Q: What does r2SCAN give for trigonal Ni₂Pt₇ (#162) (+2.4% biaxial strain in the (11-20) plane)?
A: The lattice parameter a is 4.827 Å, the c lattice constant is 6.820 Å, the theoretical density is 18.32 g/cm3, the mean distance to the closest neighbouring atom is 2.698 Å, the smallest first-neighbour distance of nickel is 2.691 Å and the distance from nickel to the furthest atom in its first coordination sphere is 2.833 Å.

Task: estimate the r2SCAN result for Ba2CuZn (R3m).
Answer: lattice parameter a 4.523 Å, c lattice constant 25.74 Å, theoretical density 4.409 g/cm3, mean distance to the closest neighbouring atom 2.991 Å, smallest first-neighbour distance of zinc 2.612 Å and distance from zinc to the furthest atom in its first coordination sphere 2.612 Å

Q: What does r2SCAN give for CaPdF6 (Fm-3m) (+1% biaxial strain in the (111) plane)?
A: The lattice parameter a is 8.296 Å, the theoretical density is 3.031 g/cm3, the mean distance to the closest neighbouring atom is 1.949 Å, the smallest first-neighbour distance of fluorine is 1.907 Å, the distance from fluorine to the furthest atom in its first coordination sphere is 1.907 Å and the ε_⊥ (normal to the (111) plane) is -1.555 %.
Measurements on unstrained CaPdF6 (LiSbF6 type, R-3) find a density of 3.8 g/cm³ (direct density measurement).

Task: estimate the HSE06 result for rhombohedral BiSc₂NaO₆ (#146).
Answer: lattice parameter a 5.468 Å, c lattice constant 14.69 Å, theoretical density 5.472 g/cm3, mean distance to the closest neighbouring atom 2.082 Å, smallest first-neighbour distance of scandium 2.029 Å and distance from scandium to the furthest atom in its first coordination sphere 2.247 Å

Task: estimate the r2SCAN result for orthorhombic Zn₂MgSeTe₂ (#44).
Answer: lattice parameter a 4.280 Å, unit-cell edge length b 4.307 Å, c lattice constant 18.22 Å, theoretical density 4.838 g/cm3, mean distance to the closest neighbouring atom 2.590 Å and mean interatomic distance between zinc and its 4 nearest neighbouring atoms 2.609 Å

Task: estimate the r2SCAN result for trigonal In₂Se (#164) (-1% biaxial strain in the (11-20) plane).
Answer: lattice parameter a 4.111 Å, c lattice constant 5.497 Å, theoretical density 6.316 g/cm3, mean distance to the closest neighbouring atom 2.917 Å, smallest first-neighbour distance of indium 2.917 Å and distance from indium to the furthest atom in its first coordination sphere 3.155 Å
As measured, unstrained In2Se (phase not stated) has a density of 6.17 g/cm³.

Q: What does r2SCAN give for rhombohedral PbIn₂Br₆ (#146)?
A: The lattice parameter a is 7.545 Å, the c lattice constant is 18.68 Å, the theoretical density is 4.956 g/cm3 and the mean distance to the closest neighbouring atom is 2.794 Å.

Q: What does r2SCAN give for rhombohedral Zn₃Al (#166) (+3% biaxial strain in the (0001) plane)?
A: The lattice parameter a is 5.751 Å, the c lattice constant is 6.356 Å, the theoretical density is 6.105 g/cm3, the mean distance to the closest neighbouring atom is 2.692 Å, the smallest first-neighbour distance of zinc is 2.692 Å and the distance from zinc to the furthest atom in its first coordination sphere is 2.876 Å.

Q: What does PBEsol give for monoclinic Hg₄ZnBeSe₄Te₂ (#8) (at 4 GPa)?
A: The lattice parameter a is 7.177 Å, the unit-cell edge length b is 12.39 Å, the c lattice constant is 6.799 Å, the theoretical density is 7.952 g/cm3, the mean distance to the closest neighbouring atom is 2.414 Å and the average of the 4 shortest interatomic distances from the Be site is 2.206 Å.

Task: estimate the r2SCAN result for tetragonal Co₂CaSi₂ (#139) (+1.2% biaxial strain in the (001) plane).
Answer: lattice parameter a 3.912 Å, c lattice constant 9.793 Å, theoretical density 4.745 g/cm3, mean distance to the closest neighbouring atom 2.422 Å, smallest first-neighbour distance of silicon 2.262 Å and distance from silicon to the furthest atom in its first coordination sphere 2.262 Å
As measured, unstrained Co2CaSi2 (I4/mmm) has a = 3.916, c = 9.918 Å (X-ray diffraction).

Q: What does PBEsol give for tetragonal YMg₂Sr (#123)?
A: The lattice parameter a is 3.942 Å, the c lattice constant is 7.854 Å, the theoretical density is 3.064 g/cm3 and the mean distance to the closest neighbouring atom is 3.342 Å.

Q: What does r2SCAN give for monoclinic VAg₂PO₆ (#12) (+1% biaxial strain in the (010) plane)?
A: The lattice parameter a is 12.46 Å, the unit-cell edge length b is 6.221 Å, the c lattice constant is 6.396 Å, the theoretical density is 5.276 g/cm3, the mean distance to the closest neighbouring atom is 1.713 Å and the smallest first-neighbour distance of vanadium is 1.624 Å.
In experiments on VAg2PO6 (C2/m), a = 12.431, b = 6.298, c = 6.3 Å (single crystal, single-crystal X-ray diffraction, on the paper's own axes).

Q: What does r2SCAN give for W2RuPt (Pmmm)?
A: The lattice parameter a is 2.768 Å, the unit-cell edge length b is 3.918 Å, the c lattice constant is 5.531 Å, the theoretical density is 18.38 g/cm3 and the mean distance to the closest neighbouring atom is 2.680 Å.

Q: What does HSE06 give for monoclinic YHOSe (#11)?
A: The lattice parameter a is 5.699 Å, the unit-cell edge length b is 3.998 Å, the c lattice constant is 6.459 Å, the theoretical density is 4.579 g/cm3, the mean distance to the closest neighbouring atom is 1.769 Å and the interaxial angle β in the conventional cell is 114.3 °.

Task: estimate the r2SCAN result for orthorhombic Nb₃TiB₄ (#25).
Answer: lattice parameter a 3.137 Å, unit-cell edge length b 3.281 Å, c lattice constant 8.708 Å, theoretical density 6.853 g/cm3 and mean distance to the closest neighbouring atom 2.128 Å

Task: estimate the r2SCAN result for hexagonal ZnCuAs (#186).
Answer: lattice parameter a 4.145 Å, c lattice constant 7.151 Å, theoretical density 6.364 g/cm3 and mean distance to the closest neighbouring atom 2.417 Å

Task: estimate the PBEsol result for trigonal Ga₃NAs₂ (#156) (at 3 GPa).
Answer: lattice parameter a 3.696 Å, c lattice constant 9.176 Å, theoretical density 5.705 g/cm3, mean distance to the closest neighbouring atom 2.181 Å, smallest first-neighbour distance of arsenic 2.340 Å and distance from arsenic to the furthest atom in its first coordination sphere 2.423 Å

Q: What does HSE06 give for monoclinic Al₃PAsSb (#8)?
A: The lattice parameter a is 21.21 Å, the unit-cell edge length b is 4.080 Å, the c lattice constant is 7.084 Å, the theoretical density is 3.546 g/cm3, the mean distance to the closest neighbouring atom is 2.444 Å and the interaxial angle β in the conventional cell is 109.4 °.

Task: estimate the HSE06 result for hexagonal NaRb₂P (#194) (+0.75% biaxial strain in the (0001) plane).
Answer: lattice parameter a 5.334 Å, c lattice constant 11.18 Å, theoretical density 2.712 g/cm3, mean distance to the closest neighbouring atom 3.323 Å, smallest first-neighbour distance of rubidium 3.566 Å and distance from rubidium to the furthest atom in its first coordination sphere 3.791 Å

Q: What does r2SCAN give for Pt5GaP (P4/mmm)?
A: The lattice parameter a is 3.913 Å, the c lattice constant is 6.888 Å, the theoretical density is 16.94 g/cm3, the mean distance to the closest neighbouring atom is 2.528 Å, the smallest first-neighbour distance of platinum is 2.432 Å and the distance from platinum to the furthest atom in its first coordination sphere is 2.797 Å.
Experiment gives Pt5GaP (P4/mmm) a = 3.9, c = 6.856 Å (tetragonal 1-5-1 layered structure, 300 K, synchrotron powder XRD).

Task: estimate the PBEsol result for orthorhombic HgCu₂CdBa (#22).
Answer: lattice parameter a 6.274 Å, unit-cell edge length b 6.292 Å, theoretical density 8.643 g/cm3, mean distance to the closest neighbouring atom 2.742 Å and mean interatomic distance between mercury and its 4 nearest neighbouring atoms 2.731 Å

Q: What does HSE06 give for monoclinic ordered Hg₀.₂₅Zn₀.₅Cd₀.₂₅Te (#6)?
A: The lattice parameter a is 6.353 Å, the unit-cell edge length b is 4.482 Å, the c lattice constant is 8.993 Å, the theoretical density is 6.187 g/cm3, the mean distance to the closest neighbouring atom is 2.702 Å and the interaxial angle β in the conventional cell is 90.03 °.

Q: What does r2SCAN give for tetragonal AgVZr (#129) (at 7.5 GPa)?
A: The lattice parameter a is 3.034 Å, the c lattice constant is 10.98 Å, the theoretical density is 8.218 g/cm3, the mean distance to the closest neighbouring atom is 2.709 Å, the smallest first-neighbour distance of zirconium is 2.827 Å and the distance from zirconium to the furthest atom in its first coordination sphere is 3.104 Å.

Q: What does PBEsol give for B2NP (P-4m2)?
A: The lattice parameter a is 2.886 Å, the c lattice constant is 4.134 Å, the theoretical density is 3.212 g/cm3, the mean distance to the closest neighbouring atom is 1.728 Å, the smallest first-neighbour distance of nitrogen is 1.675 Å and the distance from nitrogen to the furthest atom in its first coordination sphere is 1.675 Å.